Calculated properties

According to MACE-MPA-0 (machine-learned potential), ZnS (R3m, no. 160) has a volume of 20 Å³ per atom. In experiments on ZnS (8-layer polytype, P63mc), the volume is 19.71 Å³/atom (diffraction). At the rVV10 level, PbSnO2 (Cmc21, no. 36) (at 3 GPa) shows a lattice constant a of 4.807 Å, a lattice constant b of 5.109 Å, a lattice constant c of 11.44 Å, a density of 8.466 g/cm³, a mean distance to the nearest neighbour of 2.189 Å and a shortest distance from O to its first shell of neighbours of 2.120 Å. According to DFT (PBEsol), a 2D slab of In2SbBr has a mean distance to the nearest neighbour of 2.914 Å, a height between the outermost atoms of 3.818 Å, a lattice constant a of 4.915 Å and a mean distance from the Br site to its 4 nearest neighbours of 2.963 Å. According to DFT (r2SCAN), Ti4Ta3VC8 (C2/m, no. 12) (uniaxial strain ∥ [001]: -1.2%) has a longest distance from Ta to its first shell of neighbours of 2.198 Å and a mean transverse strain of 0.255 %. At the vdW-DF level, AuAg (P-6m2, no. 187) shows a density of states within about 0.2 eV of the Fermi level of 0.283 states/eV per atom. At the mBJ level, Cd3Zn2S3Se2 (R3m, no. 160) (-4.5% axial strain along [1-100] at fixed cross-section) shows a mean electron effective mass of 0.23 electron masses. At the DFT (r2SCAN) level, Hf2ZrSiO8 (P2, no. 3) (remark: doubtful: it includes the strain energy of another functional's geometry) shows a formation energy of -3.5 eV per atom. At the DFT (PBEsol) level, Ge2Si (Imm2, no. 44) (at 2 GPa) shows a lattice constant a of 3.921 Å, a lattice constant b of 11.74 Å, a lattice constant c of 5.527 Å, a density of 4.525 g/cm³, a mean distance to the nearest neighbour of 2.386 Å and a shortest distance from Ge to its first shell of neighbours of 2.378 Å. According to MACE-MPA-0 (machine-learned potential), TiZr2HfSi4 (Pmm2, no. 25) has a lowest optical phonon at the zone centre (negative if imaginary) of 52.48 cm⁻¹. At the GW (G0W0@LDA) level, Mg2Br3I (P3m1, no. 156) (at 1 GPa) shows a calculated smallest direct gap of 4.741 eV. At the DFT (PBEsol) level, NiCu7 (C2/m, no. 12) (+1.2% equibiaxial strain in (001)) shows a longest distance from Cu to its first shell of neighbours of 2.574 Å and a strain normal to the (001) plane of -0.863 %. According to DFT (r2SCAN), BeSc2P2S (P-6m2, no. 187) (at 6 GPa) has a volume of 20 Å³ per atom. According to DFT (PBEsol), EuZnSn (Immm, no. 71) has a volume of 24 Å³ per atom. According to PET-OMat-S (machine-learned potential), ZrMoN2 (P-6m2) has a lowest optical phonon at the zone centre (negative if imaginary) of 147.4 cm⁻¹. At the DFT (PBE) level, RhCu (Pmma) shows a volume of 13 Å³ per atom. According to optB88-vdW, Al3Sb2Bi (I-4m2, no. 119) has a lowest optical phonon at the zone centre (negative if imaginary) of 47.95 cm⁻¹.